r²SCAN gives ordered Hf$_{0.5}$Zr$_{0.5}$NbO$_{4}$ in Pmm2, No. 25 (remark: doubtful: the average over energy may be far from the value at the Fermi level itself, and can even change the other way) a N(E) within ~0.4 eV of E$_{F}$ of 0.479 states/eV per atom. LDA gives AgCu$_{2}$Sn in P$\bar{6}$m2, No. 187 a volume of 16 Å³ per atom. PBE gives ScN (scandium nitride) in P6$_{3}$/mmc, No. 194 (remark: doubtful) a one-third of the trace of the high-frequency dielectric tensor of 8.169 and a directionally averaged long-wavelength refractive index of 2.858. Experimentally, ScN (Fm-3m) has an electronic permittivity of 8.3 (film, spectroscopic ellipsometry) and a refractive index of 2.46. LDA gives SnTe (tin telluride) in Cmcm, No. 63 (ε = -1.5% along [100], all other strain components zero) (remark: doubtful) a N(E) within ~0.2 eV of E$_{F}$ of 0.047 states/eV per atom. r²SCAN predicts that zinc-blende aluminum phosphide in F$\bar{4}$3m, No. 216 ([110], [001] shear strain component = +1.5%) has an orientationally averaged effective hole mass (harmonic average) of 0.366 m₀, a strain energy per atom of 0.973 meV atom⁻¹ and a τ of 1.015 GPa. SevenNet-l3i5 (machine-learned potential) gives K$_{4}$PbI$_{6}$ in Pbam, No. 55 (+3% axial strain in the [001] direction) a volume of 45 Å³ per atom. SevenNet-0 (machine-learned potential) gives ordered CoNiSb$_{0.5}$As$_{1.5}$ in Pmm2, No. 25 (20 GPa) a volume of 13 Å³ per atom. PET-OMat-S (machine-learned potential) predicts that ordered Sn$_{0.0625}$Ge$_{0.0625}$Si$_{0.875}$ in P$\bar{4}$2m, No. 111 has a B$_{0}$ of 80 GPa. PBEsol gives Cs2NaInF6 in Fm-3m a Hill shear modulus of 20.44 GPa, a VRH Young's modulus of 52.00 GPa, a stiffness matrix element C11 of 63.58 GPa, a stiffness matrix element C12 of 25.14 GPa and a stiffness matrix element C44 of 21.31 GPa. MACE-MPA-0 (machine-learned potential) gives rutile germanium dioxide (ε$_{biax}$ = +1.6% in the (001) plane) a strain energy per atom of 4.640 meV atom⁻¹ and a mean in-plane stress σ$_{∥}$ (positive = tensile) of 4.549 GPa. GFN1-xTB (tight binding) predicts that ordered Si$_{0.5}$Ge$_{0.375}$Sn$_{0.125}$ in Pm, No. 6 (ε$_{biax}$ = -2% in the (001) plane) has a strain energy per atom of 7.928 meV atom⁻¹ and a mean in-plane stress σ$_{∥}$ (positive = tensile) of -2.484 GPa. r²SCAN predicts that hexagonal lanthanum oxide in P$\bar{3}$m1, No. 164 (ε$_{biax}$ = +3% in the (0001) plane) has a calculated energy band gap of 3.9 eV. In experiments on unstrained La2O3 (P-3m1), the band gap is 5.4 eV (single crystal, optical absorption edge). PBEsol gives ordered Ga$_{0.5}$Al$_{0.5}$N in P3m1, No. 156 a one-third of the trace of the high-frequency dielectric tensor of 5.235, a directionally averaged long-wavelength refractive index of 2.288 and an extraordinary minus ordinary refractive index of 0.041. As measured, Ga0.5Al0.5N (alloy, P63mc) has an electronic permittivity of 4.4 (film, in the basal plane, infrared ellipsometry). PBE gives ordered Sn$_{0.2}$Ge$_{0.7}$Si$_{0.1}$ in R3m, No. 160 a Hill shear modulus of 36.25 GPa, a VRH Young's modulus of 88.74 GPa, a stiffness matrix element C11 of 104.8 GPa, a stiffness matrix element C12 of 30.42 GPa, a stiffness matrix element C13 of 24.29 GPa and a stiffness matrix element C33 of 114.4 GPa. PBEsol predicts that WN in P63mc (+4.5% biaxial strain in the (0001) plane, other dimensions held) has a mean nearest-neighbor separation of 2.022 Å, a distance from nitrogen to the closest atom in its first coordination shell of 2.022 Å and a maximum distance from N to its first-shell neighbors of 2.106 Å. PBE predicts that InAgSe in P4/mmm, No. 123 (at the lattice parameters of InNaSe) has a mean nearest-neighbor separation of 2.822 Å and an average nearest-neighbor distance at the 4-coordinate Ag site of 2.931 Å.